First-principles data

With HISS, we obtain for tetragonal Al3N2As (I-4m2, tetragonal) (in the unit cell of Al3N2P) (remark: without LO-TO splitting) a highest zone-center phonon frequency of 711 cm-1.
With BEEF-vdW, we obtain for rhombohedral HfSn2Se6 (R-3, rhombohedral) (ε_[11-20] = +1.2%, uniaxial) a volume of 29.6 Å³/atom.
With r2SCAN, we obtain for rhombohedral InAl5Sb6 (R3, rhombohedral) a shear modulus (Hill average) of 29.96 GPa, a Young's modulus (Hill average) of 75.75 GPa, an elastic constant C11 of 97.44 GPa, an elastic constant C12 of 36.24 GPa and an elastic constant C13 of 25.20 GPa.
With r2SCAN, we obtain for orthorhombic Li3ClBr2 (Imm2, orthorhombic) a volume of 23.4 Å³/atom.
With HSE06, we obtain for monoclinic GaSc2Al2N5 (C2, monoclinic) a mean distance from Al to its 4 nearest neighbours of 1.907 Å and a mean distance from Sc to its 4 nearest neighbours of 2.084 Å.
Calculations on rhombohedral MgMoCl6 (R-3, rhombohedral) with r2SCAN yield a density of states within about 0.2 eV of the Fermi level of 0.263 states/eV per atom, a spin polarisation near the Fermi level of 100 %, a shear modulus (Hill average) of 21.42 GPa, a Young's modulus (Hill average) of 51.89 GPa, an elastic constant C11 of 51.49 GPa and an elastic constant C12 of 10.48 GPa.
In the lab, BeTe (F-43m) shows a highest zone-centre phonon of 461 cm⁻¹ (film, Raman scattering). Calculations on BeTe (F-43m) (-2.25% uniaxial strain along [110]) with GFN1-xTB (tight binding) (remark: without LO-TO splitting) yield a highest zone-center phonon frequency of 642 cm-1.
With r²SCAN+SOC, we obtain for orthorhombic ZrNbW2N2 (Amm2, orthorhombic) a density of states within about 0.2 eV of the Fermi level of 0.553 states/eV per atom.
With vdW-DF-cx, we obtain for orthorhombic Mg2SnZnO4 (Pmm2, orthorhombic) a calculated smallest direct gap of 1.780 eV.
With HSE06, we obtain for rhombohedral Na2CaGeCl6 (R3, rhombohedral) (biaxial ε_∥ = -1.5%, (0001) plane) a calculated band gap of 5.05 eV.
Calculations on cubic IrRhCdPb (F-43m, cubic) (in the unit cell of IrRhCdGa) with rSCAN yield a density of states within about 0.2 eV of the Fermi level of 0.544 states/eV per atom and a mean Fermi velocity of 4.459 10⁵ m/s.
Calculations on tetragonal LaBi2O4Br (P4/mmm, tetragonal) (ε_[100] = -0.8%, uniaxial) with r2SCAN yield a lowest optical phonon at the zone centre (negative if imaginary) of 52.79 cm⁻¹, a mean electronic relative permittivity of 5.455 and a long-wavelength refractive index (mean over directions) of 2.336.
With r²SCAN+SOC, we obtain for monoclinic MgCd2AsClI2 (Pm, monoclinic) a formation energy of -0.91 eV/atom.
Calculations on rhombohedral LaAgGa2 (R-3m, rhombohedral) with PBEsol yield a lowest optical phonon at the zone centre (negative if imaginary) of 89.28 cm⁻¹.
With PBEsol, we obtain for trigonal Ca2NH (P-3m1, trigonal) a calculated band gap of 1.64 eV.
Calculations on monoclinic SnWPt2S4Se4 (C2/m, monoclinic) with rVV10 (remark: doubtful: the cell and its end members may not have kept one structure) yield an energy of mixing from SnPtS2Se2 and WPtS2Se2 in the P-3m1 structure of -34.37 meV/atom.
With HSE06, we obtain for trigonal In2Al4N3P3 (P3m1, trigonal) a calculated band gap of 0.32 eV.
Calculations on rhombohedral Hg4ZnSeTe4 (R3m, rhombohedral) with PET-OMAD-S (machine-learned potential) (remark: without LO-TO splitting) yield a highest zone-center phonon frequency of 181 cm-1.
With r²SCAN+SOC, we obtain for rhombohedral Ta2W4Mo (R-3m, rhombohedral) (ε_[0001] = +1.6%, uniaxial) a volume of 16.5 Å³/atom.
With r2SCAN, we obtain for monoclinic TlInPBi (Cc, monoclinic) a formation energy of 0.00 eV/atom.
With HSE06, we obtain for CsKSe (P4/nmm) a calculated band gap of 2.89 eV.
Calculations on OsSb4 (C2221) with HSE06 yield a calculated smallest direct gap of 1.149 eV.
With HSE06, we obtain for tetragonal Cs2RbKH4 (P4/mmm, tetragonal) a transverse speed of sound in a polycrystal of 1.696 km/s and an elastic Debye temperature of 180.6 K.
With r²SCAN+D3(BJ), we obtain for tetragonal TiAu2 (I4/mmm, tetragonal) (biaxial ε_∥ = -2.4%, (100) plane) a density of states within about 0.2 eV of the Fermi level of 0.445 states/eV per atom, a mean Fermi velocity of 3.101 10⁵ m/s, a spin polarisation near the Fermi level of 35.50 % and a largest spin moment on one atom of 0.431 μB.
With LDA, we obtain for trigonal B3GaN4 (P3m1, trigonal) a hole mass (harmonic mean over directions) of 0.933 m_e.
Calculations on rhombohedral Tl2SnPbBr6 (R3, rhombohedral) with DD-PBE0 yield a calculated smallest direct gap of 3.170 eV.
Calculations on hexagonal CrNiP (P-62m, hexagonal) with HSE06 yield a formation energy of -0.64 eV/atom.
With r²SCAN+SOC, we obtain for monoclinic LuWO4 (P2/c, monoclinic) (pressurized to 5 GPa) a volume of 11.4 Å³/atom.
Calculations on triclinic TiAgF6 (P-1, triclinic) (biaxial ε_∥ = +0.5%, (001) plane) with MACE-MPA-0 (machine-learned potential) (remark: without LO-TO splitting) yield a highest zone-center phonon frequency of 601 cm-1.
As measured, BP (F-43m) has a smallest direct gap of 4.25 eV (film, photo- and electroreflectance). With mBEEF, we obtain for cubic BP a calculated smallest direct gap of 3.783 eV.
Calculations on orthorhombic InB3Sb2As2 (Amm2, orthorhombic) with OFR2 yield a density of states within about 0.2 eV of the Fermi level of 0.175 states/eV per atom.
With LDA, we obtain for tetragonal Y2WMo (P4mm, tetragonal) a volume of 21.5 Å³/atom.